First-principles data

MnPtF6 (manganese platinum fluoride) in R-3 / HISS / calculated band-gap energy 5.0 eV
Pt2SnPdSe8 (platinum tin palladium selenide) in P-1 / r²SCAN+D3(BJ) / calculated band-gap energy 0.0 eV
K2Li2TiS4 (potassium lithium titanium sulfide) in C222 / SCAN+rVV10 / calculated band-gap energy 2.6 eV
Zr2TiN3 (zirconium titanium nitride) in Immm / PBEsol+DMFT / calculated band-gap energy 0.0 eV
CsRb5Au2Br4 (cesium rubidium gold bromide) in C2/m, -0.5% biaxial strain in the (001) plane / r²SCAN+D4 / calculated band-gap energy 3.5 eV
ZrSH2 in R3m / TASK / calculated band-gap energy 0.6 eV
In2SbP in P-4m2 / HSE06 hybrid DFT / calculated band-gap energy 0.4 eV
Ba3SrAg4Se6 (barium strontium silver selenide) in Cm / DFT (PBEsol) / calculated band-gap energy 1.0 eV
HfSiC2 in P3m1, +1% uniaxial strain along [0001], other dimensions held / r2SCAN meta-GGA / calculated band-gap energy 1.5 eV
RuCo2NiSi8 (ruthenium cobalt nickel silicide) in P4/mmm, +2% biaxial strain in the (001) plane / mBEEF / calculated band-gap energy 0.0 eV
C54 RuAl2 / WC (remark: doubtful: the gap is so narrow that the bands may be crossed or inverted) / calculated band-gap energy 0.1 eV [measured: band gap 0.3 eV (polycrystal, 95% dense, Arrhenius fit of resistivity above 500 K)]
RbAgTiF6 (rubidium silver titanium fluoride) in P312 / DD-RSH-CAM / calculated band-gap energy 9.1 eV
Cu2ZnTiS4 (copper zinc titanium sulfide) in I-42m / DD-RSH-CAM+SOC / calculated band-gap energy 2.1 eV
MgHg5Se4Te2 in P3m1 / PBEsol+U / calculated band-gap energy 0.0 eV
chalcopyrite CuAlS2 / DSH / calculated band-gap energy 3.9 eV [measured: band gap 3.45 eV]
NaAgCdS2 (sodium silver cadmium sulfide) in P3m1 / HSE06 hybrid DFT / calculated band-gap energy 0.9 eV